{"formula": "Pt5Ag3", "sg": "R-3m", "xc": "PBEsol", "electronic DOS in a window of about ±0.2 eV centered on the Fermi energy [states/eV per atom]": 0.711, "G_VRH [GPa]": 74.04, "Young's modulus E in the Hill approximation [GPa]": 199.7, "elastic stiffness coefficient c11 [GPa]": 366.9, "elastic stiffness coefficient c12 [GPa]": 166.9, "elastic stiffness coefficient c13 [GPa]": 146.9}
{"formula": "Ag₂ZnPbS₄", "sg": "#121", "case": "at a pressure of 3 GPa", "xc": "PBEsol+D3(BJ)", "electronic DOS in a window of about ±0.2 eV centered on the Fermi energy [states/eV per atom]": 0.144}
{"formula": "Ag2CuSi", "sg": "P4/mmm", "xc": "AM05", "electronic DOS in a window of about ±0.2 eV centered on the Fermi energy [states/eV per atom]": 0.321, "average Fermi velocity [10⁵ m/s]": 9.227}
{"formula": "RuRh2Al4", "sg": "Cmmm", "xc": "HSE06", "electronic DOS in a window of about ±0.2 eV centered on the Fermi energy [states/eV per atom]": 0.271}
{"formula": "V₃Mo₃Ge₂", "sg": "#155", "xc": "AM05", "electronic DOS in a window of about ±0.2 eV centered on the Fermi energy [states/eV per atom]": 0.414}
{"formula": "TiPdNiSn", "sg": "F-43m", "xc": "r2SCAN", "electronic DOS in a window of about ±0.2 eV centered on the Fermi energy [states/eV per atom]": 0.605, "average Fermi velocity [10⁵ m/s]": 3.526, "orientationally averaged unscreened plasma frequency [eV]": 3.708, "direction-averaged ρλ [10⁻¹⁶ Ω m²]": 13.76}
{"formula": "Y3AsTe2", "sg": "P-3m1", "case": "+1.5% biaxial strain in the (0001) plane", "xc": "HSE06", "electronic DOS in a window of about ±0.2 eV centered on the Fermi energy [states/eV per atom]": 0.396, "strain energy per atom [meV/atom]": 3.914, "average in-plane normal stress (+ tensile, − compressive) [GPa]": 1.491}
{"formula": "BePbSb2", "sg": "I-42d", "case": "+2% biaxial strain in the (100) plane, other dimensions held", "xc": "HSE06", "electronic DOS in a window of about ±0.2 eV centered on the Fermi energy [states/eV per atom]": 0.033, "strain energy per atom [meV/atom]": 7.546, "average in-plane normal stress (+ tensile, − compressive) [GPa]": 2.007}
{"formula": "Hf₂TiN₂", "sg": "#166", "case": "in the Hf₂ZrN₂ lattice", "xc": "PBEsol", "electronic DOS in a window of about ±0.2 eV centered on the Fermi energy [states/eV per atom]": 0.538, "orientationally averaged unscreened plasma frequency [eV]": 2.274, "basal-plane Drude plasma energy ħω_p [eV]": 2.063, "Drude plasma energy ħω_p along the c axis [eV]": 2.647, "direction-averaged ρλ [10⁻¹⁶ Ω m²]": 25.71, "resistivity–mean free path product in the basal plane [10⁻¹⁶ Ω m²]": 29.49}
{"formula": "hcp aluminum", "sg": "#194", "xc": "BEEF-vdW", "electronic DOS in a window of about ±0.2 eV centered on the Fermi energy [states/eV per atom]": 0.412, "average Fermi velocity [10⁵ m/s]": 14.96, "orientationally averaged unscreened plasma frequency [eV]": 12.68, "basal-plane Drude plasma energy ħω_p [eV]": 12.44, "Drude plasma energy ħω_p along the c axis [eV]": 13.16, "direction-averaged ρλ [10⁻¹⁶ Ω m²]": 4.801, "experiment": "Al (Fm-3m): plasma energy 12.5 eV (by fitting optical data), plasma energy 14.8 eV, plasma energy 12.3 eV (Drude fit to optical data), product of resistivity and mean free path 7.6 10⁻¹⁶ Ω m² (single crystal, by Fuchs' model, residual resistivity against thickness)"}
{"formula": "FeSi-type PtAl", "case": "+1.6% isotropic strain within the (111) plane", "xc": "SCAN", "electronic DOS in a window of about ±0.2 eV centered on the Fermi energy [states/eV per atom]": 0.195}
{"formula": "Zr4Si2CN", "sg": "P-3m1", "case": "on the lattice of Ti4Si2CN", "xc": "r2SCAN", "electronic DOS in a window of about ±0.2 eV centered on the Fermi energy [states/eV per atom]": 0.296}
{"formula": "CaPd₂SiAs", "sg": "#107", "xc": "PBEsol", "electronic DOS in a window of about ±0.2 eV centered on the Fermi energy [states/eV per atom]": 0.486, "G_VRH [GPa]": 37.41, "Young's modulus E in the Hill approximation [GPa]": 100.9, "elastic stiffness coefficient c11 [GPa]": 167.6, "elastic stiffness coefficient c12 [GPa]": 54.25, "elastic stiffness coefficient c13 [GPa]": 97.87}
{"formula": "V5Pt", "sg": "Cmmm", "xc": "LDA", "electronic DOS in a window of about ±0.2 eV centered on the Fermi energy [states/eV per atom]": 0.882}
{"formula": "vanadium disulfide (VS₂)", "sg": "#160", "case": "-2.4% uniaxial strain parallel to [11̄00]", "xc": "LDA", "electronic DOS in a window of about ±0.2 eV centered on the Fermi energy [states/eV per atom]": 0.990, "average Fermi velocity [10⁵ m/s]": 2.007, "highest spin moment of any atom [μB]": 0.000}
{"formula": "Sc₂ZrRu₃Si₃", "sg": "#38", "xc": "PBEsol", "electronic DOS in a window of about ±0.2 eV centered on the Fermi energy [states/eV per atom]": 0.362, "G_VRH [GPa]": 100.8, "Young's modulus E in the Hill approximation [GPa]": 255.2, "Poisson's ratio (Voigt–Reuss–Hill average)": 0.266, "longitudinal acoustic velocity (polycrystalline average) [km s⁻¹]": 6.781, "transverse acoustic velocity vT in polycrystalline form [km s⁻¹]": 3.827}